Simulation summary

Formula & Space group & Theory & Volume [Å³ per atom] & measured \\
\hline
Pb2SeBr2 & Pnma, orthorhombic & r²SCAN+rVV10 & 30.4 & - \\
In2TiO5 & Pnma, orthorhombic & DFT-r2SCAN & 11.9 & - \\
ScVNi6 & P63/mmc & DFT-r2SCAN & 11.5 & - \\
LiHg2TaF8 & P-1, triclinic & DFT-HSE06 & 18.9 & - \\
K3PdAs & Cmcm, orthorhombic & r²SCAN+rVV10 & 33.2 & - \\
KCdP & P4/nmm, tetragonal & r²SCAN+rVV10 & 25.3 & - \\
Li4Zn7Ge3P10 & C2, monoclinic & r²SCAN+rVV10 & 17.5 & - \\
LiCa2N & P-3m1, trigonal & DFT-r2SCAN & 24.7 & - \\
SrTl & Pm-3m, cubic & DFT-r2SCAN & 33.6 & volume = 32.92 Å³/atom (diffraction) \\
SrLuCuTe3 & Cmcm, orthorhombic & r²SCAN+rVV10 & 28.6 & - \\
TiAs2 & I4/mcm & DFT-r2SCAN & 17.1 & - \\
Li3Cu2SbO6 & Fddd & DFT-r2SCAN & 9.6 & - \\
CsLiHfSe3 & Cmcm, orthorhombic & r²SCAN+rVV10 & 26.6 & - \\
LiZnVO4 & Pc, monoclinic & DFT-r2SCAN & 13.0 & - \\
TaO2 & P21/c & DFT-r2SCAN & 11.7 & TaO2 (I41/a): volume = 11.31 Å³/atom (diffraction) \\
demicheleite-(Cl) (BiSCl) & Pnma, orthorhombic & HSE06+D3 & 24.5 & volume = 25.33 Å³/atom (diffraction) \\